rVV10 predicts that a sheet of HfNb2Te6 in C2/m (2 layers) has a density of states within about 0.2 eV of the Fermi energy of 0.672 states/eV per atom.
As measured, GeSe (Pnma) has an electron affinity of 4.27 eV (ionisation energy less the band gap). r²SCAN+rVV10 gives a sheet of GeSe in R-3m (4 layers) an electron affinity χ of 4.04 eV.
hybrid DFT (HSE06) predicts that an isolated sheet of In4Se3S has a calculated largest energy gap near the Fermi level of 2.372 eV and a calculated HOMO-LUMO gap of 2.372 eV.
vdW-DF3-opt2 predicts that I_Cl in TlHClBr in Cm (sublattice concentration 1/8) has a calculated largest energy gap near the Fermi level of 2.972 eV and a calculated HOMO-LUMO gap of 2.972 eV.